Task: estimate the DD-r2SCANH result for SrTaNO$_{2}$ (space group I4cm, No. 108).
Answer: theoretical widest gap near the Fermi level 3.318 eV and theoretical gap between filled and empty levels 3.318 eV
As measured, SrTaNO2 (tetragonal perovskite, I4/mcm) has a band gap of 2.1 eV (powder, diffuse reflectance).